DFT results

| compound | symmetry | system | theory | remark | theoretical smallest direct gap [eV] | measured |
|---|---|---|---|---|---|---|
| WTeSe | - | two-dimensional crystal | hybrid DFT (HSE06) | - | 1.946 | - |
| SnGeS4 | - | two-dimensional crystal, -2% uniaxial strain in its plane, at right angles to a shortest lattice vector | WC | - | 1.021 | - |
| CdZnS2 | R3m | -1.6% uniaxial strain along [0001] | HSE06@PBE | - | 2.368 | - |
| Al2O3 | R3m | +0.75% biaxial strain in the (0001) plane | DFT (PBEsol) | - | 3.933 | unstrained Al2O3 (sapphire, R-3c): band gap 8.86 eV (perpendicular orientation) |
| GeC (germanium carbide) | F-43m | on the lattice of SiC | hybrid DFT (HSE06) | doubtful: the pseudopotential, basis or grid may have caused an error | 7.001 | - |
| RbSrLaWO6 | F-43m | - | HSE06@PBE | - | 4.298 | - |
| TiSnS4 | I-4m2 | at 1.5 GPa | hybrid DFT (HSE06) | - | 1.317 | - |
| cubic perovskite KZnF3 | Pm-3m | -1.6% uniaxial strain along [001] | GW (G0W0 from PBE) | - | 8.492 | - |
| Li4OI2 | - | two-dimensional crystal, +0.75% biaxial strain in its plane | MS2 | - | 5.173 | - |
| Pb2HfGeN4 | Cm | +1% uniaxial strain along [100] | DFT (PBE) | - | 2.298 | - |
| InGaAl2O6 | R3 | - | PBE0@PBE | - | 5.480 | - |
| Pb2SSe | P-3m1 | - | hybrid DFT (HSE06) | - | 1.736 | PbS0.5Se0.5 (alloy, Fm-3m): band gap 0.33 eV (300 K) |
| AlIn3As4 | P-43m | - | hybrid DFT (HSE06) | - | 1.099 | - |
| MgPbO2 | P4mm | - | HSE06@PBE | - | 2.962 | - |
| InGa2As3 | P3m1 | - | B3LYP | - | 0.808 | - |
| cubic perovskite barium cerate | - | - | DFT (PBEsol) | - | 2.427 | BaCeO3 (Pnma): optical gap 3.1 eV (powder, onset of absorption edge, air-annealed, optical transmission) |